Formula; Space group; Theory; Remark; Result; measured
vertical MoSSe/WSe₂ heterostructure of monolayers; -; r2SCAN+rVV10; -; "binding energy 17.6 meV/Å²; spacing 3.55 Å; interface dipole 0.0189 eV"; -
I4/mmm In(001) on Cc Cu2GeS3(010); -; r2SCAN+rVV10 with HSE06 band edges; this method failed a lab check: a barrier's change between two metals on one substrate; "electron barrier 0.558 eV; hole barrier 0.672 eV"; -
Fm-3m NdSe(100) on P42/mnm NiF2(100); -; r2SCAN+rVV10 with HSE06 band edges; "this method failed a lab check: a barrier's change between two metals on one substrate; 4f levels left out"; "electron barrier 2.18 eV; hole barrier 3.81 eV"; -
Pr(0001) on AlF₃(101̄1); -; r2SCAN+rVV10; this method failed a lab check: work of separation; work of separation 1.45 J/m²; -
CuScO₂(112̄2)/CuGaSe₂(101) junction; -; r2SCAN+rVV10 with HSE06 band edges; -; "valence offset (film less substrate) -1.01 eV; conduction offset (film less substrate) 1.28 eV"; -
Mg(101̄0) on Ga₂Te₅(121), lattice match 3; -; r2SCAN+rVV10; -; "shortest distance across 2.74 Å; interface dipole -1.03 eV"; -
Fm-3m NaF(100) on Fm-3m CaSe(100); -; r2SCAN+rVV10; -; "work of separation 0.355 J/m²; shortest distance across 2.46 Å; interface dipole -1.43 eV"; -
W₃Rh electrode on a-ZrO₂; -; r²SCAN; "a learned potential made the glass; this method failed a lab check: effective work function on HfO₂"; effective work function 4.17 eV; -
RuAl₂(001)/BaO₂H₂(101̄) junction, lattice match 2; -; r2SCAN+rVV10 with HSE06 band edges; -; "valence offset (film less substrate) 4.55 eV; conduction offset (film less substrate) -1.33 eV"; -
AlP(110) on MoSe₂(0001); -; r2SCAN+rVV10; -; "work of separation 0.245 J/m²; shortest distance across 3.38 Å; interface dipole 0.00298 eV"; -
P63/mmc CrSb(10-10) on Fm-3m Au(100); -; r2SCAN+rVV10; -; "work of separation 1.95 J/m²; shortest distance across 2.61 Å; contact potential -0.149 eV"; -
Ag₂O(100) on TiO₂(100) (P4₂/mnm); -; r2SCAN+rVV10; -; "work of separation 1.38 J/m²; shortest distance across 1.81 Å; interface dipole -1.86 eV"; -
ScAlO3 perovskite; Pnma; r2SCAN0; -; volume 9.1 Å³ per atom; volume = 9.30 Å³/atom (283 K, diffraction)
Fm-3m Cs2TeBr6(100) on Fd-3m Co3O4(100); -; r2SCAN+rVV10 with HSE06 band edges; -; "valence offset (film less substrate) -0.0223 eV; conduction offset (film less substrate) -0.786 eV"; -
NiGe(001) on SiO₂(110) (I4̄2d); -; r2SCAN+rVV10; -; shortest distance across 1.81 Å; -
AlAs–In₀.₈₁₂₅Al₀.₀₆₂₅Ga₀.₁₂₅P heterointerface grown on In₀.₈₁₂₅Al₀.₁₈₇₅P(001); -; HSE06 + spin-orbit coupling; -; "electron barrier from the first layer into the second -0.216 eV; hole barrier from the first layer into the second 0.0480 eV; theoretical first layer's gap 1.77 eV; theoretical second layer's gap 1.60 eV"; -
InS(010)/RbTmO₂(101̄4) junction, lattice match 3; -; r2SCAN+rVV10 with HSE06 band edges; 4f levels left out; "valence offset (film less substrate) 1.23 eV; conduction offset (film less substrate) -1.99 eV"; -
Cu₂ZnSnSe₄(100)/ZnGeAs₂(100) junction; -; r2SCAN+rVV10 with HSE06 band edges; -; "valence offset (film less substrate) -0.214 eV; conduction offset (film less substrate) -0.472 eV"; -
alpha-titanium aluminum carbide 312; -; r²SCAN; -; "density 4.25 g/cm³; energy above competing phases -9 meV/atom; cohesive energy 6.36 eV/atom; states at Fermi level 0.28 per eV per atom"; density = 4.2 g/cm³ (312 MAX phase)
rhombohedral GeTe(112̄0)/Y₂O₃(110) junction; -; r2SCAN+rVV10 with HSE06 band edges; -; "valence offset (film less substrate) 3.31 eV; conduction offset (film less substrate) -1.66 eV"; -